C$_2$H$_8$CdI$_2$N$_4$S$_2$ (P2$_1$/c); HSE06+D3; a: 10.55 angstrom; unit cell dimension b: 7.593 angstrom; unit-cell parameter c: 15.19 angstrom; ρ$_{calc}$: 2.829 g cm⁻³; avg. NN distance r$_{NN}$: 1.385 angstrom; lattice angle β of the conventional cell: 91.17 °; vs measured: a = 10.481, b = 7.64, c = 15.133 Å (single crystal, 293 K, single-crystal X-ray diffraction, on the paper's own axes)
Rh$_6$NiCu intermetallic (C2/m); r2SCAN meta-GGA; a: 8.400 angstrom; unit cell dimension b: 3.739 angstrom; unit-cell parameter c: 7.487 angstrom; ρ$_{calc}$: 11.67 g cm⁻³; avg. NN distance r$_{NN}$: 2.634 angstrom; lattice angle β of the conventional cell: 116.5 °
TiCrAl$_6$ intermetallic (P4/mmm); DFT (PBEsol); a: 3.787 angstrom; unit-cell parameter c: 8.276 angstrom; ρ$_{calc}$: 3.662 g cm⁻³; avg. NN distance r$_{NN}$: 2.678 angstrom
copper silver bismuth oxide (CuAgBiO$_3$) (Pc); DFT (PBEsol); a: 6.147 angstrom; unit cell dimension b: 5.910 angstrom; unit-cell parameter c: 10.74 angstrom; ρ$_{calc}$: 8.501 g cm⁻³; avg. NN distance r$_{NN}$: 2.035 angstrom; lattice angle β of the conventional cell: 120.9 °
PdGeSe$_4$ (P2/m), (100) in-plane biaxial strain of +1%; r2SCAN+D3(BJ); a: 6.177 angstrom; unit cell dimension b: 3.663 angstrom; unit-cell parameter c: 6.322 angstrom; ρ$_{calc}$: 6.082 g cm⁻³; avg. NN distance r$_{NN}$: 2.516 angstrom; shortest Ge nearest-neighbour distance: 2.522 angstrom
cobalt rhodium arsenide (CoRhAs$_2$) (P2$_1$/m); r2SCAN meta-GGA; a: 5.473 angstrom; unit cell dimension b: 3.531 angstrom; unit-cell parameter c: 5.950 angstrom; ρ$_{calc}$: 9.002 g cm⁻³; avg. NN distance r$_{NN}$: 2.347 angstrom; lattice angle β of the conventional cell: 90.23 °
Pd$_8$Cu intermetallic (I4/mmm); r2SCAN meta-GGA; a: 8.232 angstrom; unit-cell parameter c: 3.873 angstrom; ρ$_{calc}$: 11.58 g cm⁻³; avg. NN distance r$_{NN}$: 2.702 angstrom
Pb$_3$Mg$_2$S$_3$Se$_2$ (Imm2); HSE06 hybrid DFT; a: 4.019 angstrom; unit cell dimension b: 5.856 angstrom; unit-cell parameter c: 20.65 angstrom; ρ$_{calc}$: 6.318 g cm⁻³; avg. NN distance r$_{NN}$: 2.751 angstrom; shortest Pb nearest-neighbour distance: 2.813 angstrom
HfTi4MoSi4 (P4/m); r2SCAN meta-GGA; a: 6.707 angstrom; unit-cell parameter c: 3.412 angstrom; ρ$_{calc}$: 6.255 g cm⁻³; avg. NN distance r$_{NN}$: 2.507 angstrom
TiRu$_5$Al$_4$ intermetallic (P4/mmm), 2.5 GPa; r2SCAN meta-GGA; a: 2.999 angstrom; unit-cell parameter c: 14.88 angstrom; ρ$_{calc}$: 8.205 g cm⁻³; avg. NN distance r$_{NN}$: 2.586 angstrom; shortest Ti nearest-neighbour distance: 2.609 angstrom; maximum first-shell bond length around titanium: 2.609 angstrom
copper tin telluride (Cu$_2$SnTe$_3$) (Cmc2$_1$), (001) in-plane biaxial strain of -1%; r2SCAN meta-GGA; a: 12.81 angstrom; unit cell dimension b: 7.381 angstrom; unit-cell parameter c: 7.186 angstrom; ρ$_{calc}$: 6.142 g cm⁻³; avg. NN distance r$_{NN}$: 2.594 angstrom; shortest Te nearest-neighbour distance: 2.560 angstrom; vs measured: unstrained Cu2SnTe3 (phase not stated): density = 6.23 g/cm³ (directly measured, not X-ray)
cubic SrRuO3 (Pm-3m); r2SCAN meta-GGA; a: 3.947 angstrom; ρ$_{calc}$: 6.394 g cm⁻³; avg. NN distance r$_{NN}$: 2.137 angstrom; vs measured: SrRuO3 (orthorhombic, Pnma): density = 6.484 g/cm³
Pu2Rh2In (P4/mbm); DFT (PBEsol); a: 7.417 angstrom; unit-cell parameter c: 3.666 angstrom; ρ$_{calc}$: 13.32 g cm⁻³; avg. NN distance r$_{NN}$: 2.781 angstrom; shortest Pu nearest-neighbour distance: 2.759 angstrom; maximum first-shell bond length around plutonium: 2.909 angstrom
NbPt3 (Pm-3m); r2SCAN meta-GGA; a: 3.974 angstrom; ρ$_{calc}$: 17.95 g cm⁻³; avg. NN distance r$_{NN}$: 2.810 angstrom; shortest Nb nearest-neighbour distance: 2.810 angstrom; maximum first-shell bond length around niobium: 2.810 angstrom
ordered PdSi$_{2.5}$Ge$_{0.5}$P$_2$ (P1), uniaxial [010] strain of -1.5%; HSE06 hybrid DFT; a: 4.882 angstrom; unit cell dimension b: 5.461 angstrom; unit-cell parameter c: 8.122 angstrom; ρ$_{calc}$: 4.445 g cm⁻³; avg. NN distance r$_{NN}$: 2.289 angstrom; shortest Si nearest-neighbour distance: 2.230 angstrom
VTaSi$_6$C$_8$ (Pm), uniaxial [100] strain of +1.5%; r2SCAN meta-GGA; a: 5.470 angstrom; unit cell dimension b: 3.106 angstrom; unit-cell parameter c: 10.61 angstrom; ρ$_{calc}$: 4.648 g cm⁻³; avg. NN distance r$_{NN}$: 1.909 angstrom; shortest Ta nearest-neighbour distance: 2.045 angstrom
arsenic tritelluride (C2/m); r2SCAN+D3(BJ); a: 6.975 angstrom; unit cell dimension b: 4.028 angstrom; unit-cell parameter c: 10.11 angstrom; ρ$_{calc}$: 6.230 g cm⁻³; avg. NN distance r$_{NN}$: 2.850 angstrom; lattice angle β of the conventional cell: 90.00 °; vs measured: As2Te3 (monoclinic, C2/m): density = 6.25 g/cm³
ordered Cd$_{0.25}$Mg$_{0.75}$S$_{0.625}$Te$_{0.375}$ (P3m1), (0001) in-plane biaxial strain of +0.5%; HSE06 hybrid DFT; a: 4.259 angstrom; unit-cell parameter c: 27.71 angstrom; ρ$_{calc}$: 3.486 g cm⁻³; avg. NN distance r$_{NN}$: 2.552 angstrom; shortest Mg nearest-neighbour distance: 2.433 angstrom; maximum first-shell bond length around magnesium: 2.798 angstrom
HfTi4S10 (P-3m1), -3% biaxial strain in the (0001) plane; r2SCAN+D3(BJ); a: 3.350 angstrom; unit-cell parameter c: 28.93 angstrom; ρ$_{calc}$: 4.077 g cm⁻³; avg. NN distance r$_{NN}$: 2.418 angstrom; shortest Hf nearest-neighbour distance: 2.478 angstrom; maximum first-shell bond length around hafnium: 2.478 angstrom
ZnSe (Fm-3m), at 8 GPa; r2SCAN meta-GGA; a: 5.173 angstrom; ρ$_{calc}$: 6.927 g cm⁻³; avg. NN distance r$_{NN}$: 2.586 angstrom; shortest Zn nearest-neighbour distance: 2.586 angstrom; maximum first-shell bond length around zinc: 2.586 angstrom; volumetric strain: -7.887 %; vs measured: ZnSe (zincblende, F-43m) at ambient pressure: density = 5.27 g/cm³
Cd4MgBeSe4Te2 (Pmm2), at 3 GPa; HSE06 hybrid DFT; a: 4.178 angstrom; unit cell dimension b: 4.213 angstrom; unit-cell parameter c: 18.33 angstrom; ρ$_{calc}$: 5.425 g cm⁻³; avg. NN distance r$_{NN}$: 2.546 angstrom; avg. NN distance at the Be site (4 neighbors): 2.396 angstrom
C$_4$H$_{11}$NO$_2$Te (Pmn2$_1$); r2SCAN+D3(BJ); a: 8.088 angstrom; unit cell dimension b: 6.920 angstrom; ρ$_{calc}$: 2.259 g cm⁻³; avg. NN distance r$_{NN}$: 1.217 angstrom; shortest H nearest-neighbour distance: 1.030 angstrom; maximum first-shell bond length around hydrogen: 1.096 angstrom
ZnBa$_3$P$_2$O (P4/mmm), 1.5 GPa; HSE06 hybrid DFT; a: 4.505 angstrom; unit-cell parameter c: 10.40 angstrom; ρ$_{calc}$: 4.368 g cm⁻³; avg. NN distance r$_{NN}$: 2.479 angstrom; shortest P nearest-neighbour distance: 2.191 angstrom; maximum first-shell bond length around phosphorus: 2.191 angstrom
GaKGeO$_4$ (I$\bar{4}$); r2SCAN meta-GGA; a: 5.521 angstrom; unit-cell parameter c: 22.66 angstrom; ρ$_{calc}$: 3.541 g cm⁻³; avg. NN distance r$_{NN}$: 1.883 angstrom; shortest Ge nearest-neighbour distance: 1.721 angstrom; maximum first-shell bond length around germanium: 1.804 angstrom
Cr5B3 (I4/mcm); r2SCAN meta-GGA; a: 5.410 angstrom; unit-cell parameter c: 9.862 angstrom; ρ$_{calc}$: 6.729 g cm⁻³; avg. NN distance r$_{NN}$: 2.076 angstrom; shortest B nearest-neighbour distance: 1.806 angstrom; maximum first-shell bond length around boron: 2.465 angstrom; vs measured: a = 5.37, c = 10.188 Å (diffraction)
Ag$_5$F$_4$I (I4/m), (001) in-plane biaxial strain of +2.25%; HSE06 hybrid DFT; a: 8.279 angstrom; unit-cell parameter c: 5.382 angstrom; ρ$_{calc}$: 6.682 g cm⁻³; avg. NN distance r$_{NN}$: 2.388 angstrom; shortest I nearest-neighbour distance: 2.691 angstrom; maximum first-shell bond length around iodine: 2.877 angstrom
RhCu$_7$ intermetallic (P$\bar{6}$m2), 10 GPa; r2SCAN meta-GGA; a: 3.990 angstrom; unit-cell parameter c: 7.131 angstrom; ρ$_{calc}$: 9.253 g cm⁻³; avg. NN distance r$_{NN}$: 2.313 angstrom
Ba3SSe2 (Immm); HSE06 hybrid DFT; a: 4.631 angstrom; unit cell dimension b: 6.562 angstrom; unit-cell parameter c: 13.91 angstrom; ρ$_{calc}$: 4.730 g cm⁻³; avg. NN distance r$_{NN}$: 3.253 angstrom; shortest Se nearest-neighbour distance: 3.282 angstrom
cerium iron germanide (Ce$_2$FeGe$_4$) (Amm2), uniaxial [100] strain of -2%; DFT (PBEsol); a: 4.037 angstrom; unit cell dimension b: 4.168 angstrom; unit-cell parameter c: 16.02 angstrom; ρ$_{calc}$: 7.718 g cm⁻³; avg. NN distance r$_{NN}$: 2.554 angstrom; shortest Fe nearest-neighbour distance: 2.303 angstrom
HfZr3S3Se5 (Cm), at 8 GPa; r2SCAN+D3(BJ); a: 23.28 angstrom; unit cell dimension b: 3.617 angstrom; unit-cell parameter c: 6.241 angstrom; ρ$_{calc}$: 6.187 g cm⁻³; avg. NN distance r$_{NN}$: 2.560 angstrom; shortest Zr nearest-neighbour distance: 2.518 angstrom
strontium lanthanum copper sulfide (SrLaCuS$_3$) (Cmcm), uniaxial [010] strain of -0.8%; r2SCAN meta-GGA; a: 4.062 angstrom; unit cell dimension b: 12.87 angstrom; unit-cell parameter c: 10.88 angstrom; ρ$_{calc}$: 4.511 g cm⁻³; avg. NN distance r$_{NN}$: 2.549 angstrom; shortest La nearest-neighbour distance: 2.866 angstrom
C$_6$F$_8$O$_4$ (P$\bar{1}$), uniaxial [100] strain of +3%; HSE06+D3; a: 4.616 angstrom; unit cell dimension b: 5.266 angstrom; unit-cell parameter c: 9.943 angstrom; ρ$_{calc}$: 2.103 g cm⁻³; avg. NN distance r$_{NN}$: 1.302 angstrom; shortest O nearest-neighbour distance: 1.195 angstrom